Simulation summary

According to r2SCAN meta-GGA, fluorite-type PtAl2 (with the lattice vectors of PtGa2) (remark: without LO-TO splitting) has an ω_max(Γ) of 289 cm^-1.
At the PET-OMat-S (machine-learned potential) level, Ag3CuIn2Sn2 (Pm) (remark: without LO-TO splitting) shows an ω_max(Γ) of 150 cm^-1.
In experiments on TeO2 (P43212), the highest zone-centre phonon is 786 cm⁻¹ (at 85 K, by Raman scattering, on a single crystal). At the PET-MAD-S 1.6 (machine-learned potential) level, paratellurite (TeO2) (remark: without LO-TO splitting) shows an ω_max(Γ) of 790 cm^-1.
According to PET-OMAD-S (machine-learned potential), TaVSe5 (Pm) (remark: without LO-TO splitting) has an ω_max(Γ) of 397 cm^-1.
At the PET-OMat-S+D3(BJ) (machine-learned potential) level, RbKLa2Se4 (C2/m) (remark: without LO-TO splitting) shows an ω_max(Γ) of 166 cm^-1.
At the SevenNet-0 (machine-learned potential) level, D022 TaAl3 (I4/mmm) (remark: without LO-TO splitting) shows an ω_max(Γ) of 310 cm^-1.
At the MACE-MPA-0 (machine-learned potential) level, marcasite-type RuSb2 (Pnnm) (remark: without LO-TO splitting) shows an ω_max(Γ) of 229 cm^-1.
At the r2SCAN meta-GGA level, HfTa2 (Fd-3m) (remark: without LO-TO splitting) shows an ω_max(Γ) of 229 cm^-1.
According to MACE-MPA-0 (machine-learned potential), L12 TiPd3 (remark: without LO-TO splitting) has an ω_max(Γ) of 215 cm^-1.
According to MACE-MPA-0 (machine-learned potential), CsPbClI2 (P4/mmm) (remark: without LO-TO splitting) has an ω_max(Γ) of 96 cm^-1.
According to DFT (PBEsol), marcasite-type OsP2 (remark: without LO-TO splitting) has an ω_max(Γ) of 537 cm^-1.
In experiments on MoSe2 (2H, P63/mmc), the highest zone-centre phonon is 353 cm⁻¹ (few layers, film, 2 layers, 300 K, confocal Raman). According to rev-vdW-DF2, 3R-MoSe2 (remark: without LO-TO splitting) has an ω_max(Γ) of 338 cm^-1.
At the AIREBO (force field) level, a free-standing 2D crystal of C (uniaxially strained in-plane by +0.5%, normal to a shortest lattice vector) (remark: without LO-TO splitting) shows an ω_max(Γ) of 1781 cm^-1.
At the rigid-ion Morse (force field) level, MgCo4O5 (I-4m2) (remark: without LO-TO splitting) shows an ω_max(Γ) of 654 cm^-1.
According to DFT (PBEsol), marcasite-type RuAs2 (Pnnm) ((001) in-plane biaxial strain of +2.4%) (remark: without LO-TO splitting) has an ω_max(Γ) of 283 cm^-1.
According to revPBE, MgBi2TiO6 (R-3) (remark: without LO-TO splitting) has an ω_max(Γ) of 649 cm^-1.
According to DFT-LDA, CuAlTe2 (P3m1) ((0001) in-plane biaxial strain of +0.5%) (remark: without LO-TO splitting) has an ω_max(Γ) of 346 cm^-1.
At the PET-OMat-S+D3(BJ) (machine-learned potential) level, ZnHgI4 (P-4m2) (remark: without LO-TO splitting) shows an ω_max(Γ) of 196 cm^-1.
According to r2SCAN meta-GGA, cubic Laves phase Be2Ta (remark: without LO-TO splitting) has an ω_max(Γ) of 657 cm^-1.
According to DFT-LDA, alpha-SnO (P4/nmm) (remark: without LO-TO splitting) has an ω_max(Γ) of 472 cm^-1.
According to PET-MAD-S 1.6+D3(BJ) (machine-learned potential), ScInN2 (R-3m) (at p = 6 GPa) (remark: without LO-TO splitting) has an ω_max(Γ) of 640 cm^-1.
At the r2SCAN meta-GGA level, Al2PAs (P3m1) (+1.5% (0001) biaxial strain, out-of-plane dimension fixed) (remark: without LO-TO splitting) shows an ω_max(Γ) of 459 cm^-1.
According to MACE-MPA-0 (machine-learned potential), InAl4Sb5 (R3m) (remark: without LO-TO splitting) has an ω_max(Γ) of 289 cm^-1.
According to DFT (PBEsol), Sc2InAlN4 (Pmmm) (remark: without LO-TO splitting) has an ω_max(Γ) of 651 cm^-1.